Computed values

crystal  symmetry  case  functional  remark  result  lab value
ThWB4  Cmmm, No. 65  -  GGA-PBEsol  -  Debye temperature from elastic constants 624.3 K  -
ScSbSeTe2  R3m, No. 160  -  r²SCAN+rVV10  -  calculated direct gap Eg,dir 0.450 eV  -
K2TeOF4  Cmcm, No. 63  -  r²SCAN  doubtful  hole eff. mass (directional harmonic avg.) 6.170 mₑ  -
rhombohedral bismuth telluride  R-3m, No. 166  -  B3LYP  -  calculated direct gap Eg,dir 1.239 eV  smallest direct gap 0.18 eV
ordered HfVSi1.5Ge0.5  Pm, No. 6  -  r²SCAN+rVV10  doubtful: it includes the strain energy of another functional's geometry  formation energy per atom -0.52 eV/atom  -
ordered KTa0.5Nb0.5O3  R3m, No. 160  at 4 GPa  r²SCAN  doubtful  hole eff. mass (directional harmonic avg.) 1.455 mₑ  -
Sn2CTe6  C222, No. 21  at 2 GPa  PET-OMat-S (machine-learned potential)  -  cell volume per atom 40.9 Å^3/atom  -
Pd2Ni3  Immm  spins alternating (110) planes  LDA  doubtful  density of electronic states g(E) within roughly 0.4 eV on either side of the Fermi level 1.955 states/eV per atom  -
Mn2FeTe3  R32, No. 155  (0001) in-plane biaxial strain of -2.25%  r²SCAN  -  magnetic moment 1.80 μB/atom  -
Ta4WN5  P-6m2  -  r²SCAN  -  formation energy per atom -1.10 eV/atom  -
CrMoC2  P4/mmm, No. 123  lattice fixed to that of CrTaC2  GGA-PBEsol  -  bulk modulus 246 GPa  -
rock-salt germanium telluride  -  -  r²SCAN  -  modulus of rigidity (Hill average) 46.19 GPa; aggregate Young's modulus Y (VRH) 107.5 GPa; elastic modulus C11 163.6 GPa; elastic modulus C12 -1.98 GPa; elastic modulus C44 30.60 GPa; VRH Poisson's ratio 0.163  GeTe (R3m): shear modulus 23.4 GPa (ultrasonic pulse-echo time of flight), Young's modulus 50.9 GPa (resonant ultrasound spectroscopy at room temperature), Poisson's ratio 0.27 (resonant ultrasound spectroscopy at room temperature)
Mg2GeZnO4  Amm2  -  HSE  -  calculated direct gap Eg,dir 2.880 eV  -
Ge3HfTi2O9  P4/mmm  -  HSE  -  calculated band gap Eg 2.34 eV  -
In3Ga2AlN6  Cm  +1% uniaxial strain along [001]  GGA-PBE  -  a 12.40 Å; unit-cell edge length b 3.362 Å; c lattice constant 8.155 Å; density ρ 6.020 g/cm³; average nearest-neighbor distance ⟨dNN⟩ 2.019 Å; shortest bond length from N to its first coordination sphere 1.914 Å  -
SrAl2ZrO6  R32  -  B3LYP  -  calculated band gap Eg 5.46 eV  -